{"formula": "Sc2NbSi2", "sg": "P4/mbm", "case": "(100) surface, 13.7 Å film", "xc": "r²SCAN", "density of electronic states g(E) within roughly 0.2 eV on either side of the Fermi level [states/eV per atom]": 0.929}
{"formula": "SrMnPdAs2 (100)", "sg": "I-4m2, #119", "case": "6.2 Å film", "xc": "PBEsol+DMFT", "largest lasting magnetic moment of any d shell in the paramagnetic regime [μ_B]": 3.216, "largest instantaneous d-shell moment m_inst [μ_B]": 3.424}
{"formula": "La2Rh5B4", "sg": "Fmmm", "xc": "PET-OMAD-S (machine-learned potential)", "mean atomic volume [Å³ per atom]": 13.9, "measured": "volume = 14.17 Å³/atom (diffraction)"}
{"formula": "CaNiSi2", "sg": "P63/mmc", "xc": "SevenNet-0 (machine-learned potential)", "lowest optical-branch frequency at the BZ center (negative for an imaginary mode) [cm^-1]": 62.78}
{"formula": "Ga4N2AsSb", "sg": "P-4m2", "case": "neutral Ga-on-As antisite, 32-atom cell, from the pure elements", "xc": "r²SCAN", "formation energy [eV]": 1.38}
{"formula": "Ga6P2As3Sb", "sg": "Pmm2, #25", "xc": "PET-OMat-S (machine-learned potential)", "ΔH_f [eV per atom]": -0.31}
{"formula": "Cs2SiH2F4", "sg": "C2/m", "xc": "SevenNet-l3i5 (machine-learned potential)", "remark": "without LO-TO splitting", "highest Γ-point phonon frequency [cm^-1]": 2453}
{"formula": "ScTe (scandium monotelluride)", "sg": "P4/nmm, #129", "case": "(110) face, 11.3 Å film", "xc": "r²SCAN", "work function φ [eV]": 3.47}
{"formula": "MgTiAu4", "case": "(010) film, about 9 Å thick ({001} on the underlying tetragonal axes), with Ag for the outermost Au", "xc": "r²SCAN", "density of electronic states g(E) within roughly 0.2 eV on either side of the Fermi level [states/eV per atom]": 0.707}
{"formula": "Ta3VW4 (110)", "sg": "P4/mmm, #123", "case": "11.2 Å film", "xc": "HSEsol", "remark": "doubtful: it includes the strain energy of another functional's geometry", "surface energy per unit area [J m⁻²]": 3.37}
{"formula": "TiNb4Ge3 (101)", "sg": "I4/mcm, #140", "case": "9.0 Å film", "xc": "r²SCAN", "work function φ [eV]": 4.12}
{"formula": "Cu2HgGeS3Se (010)", "sg": "Cm, #8", "case": "11.7 Å film", "xc": "HSE", "ionization potential (IP) [eV]": 6.24}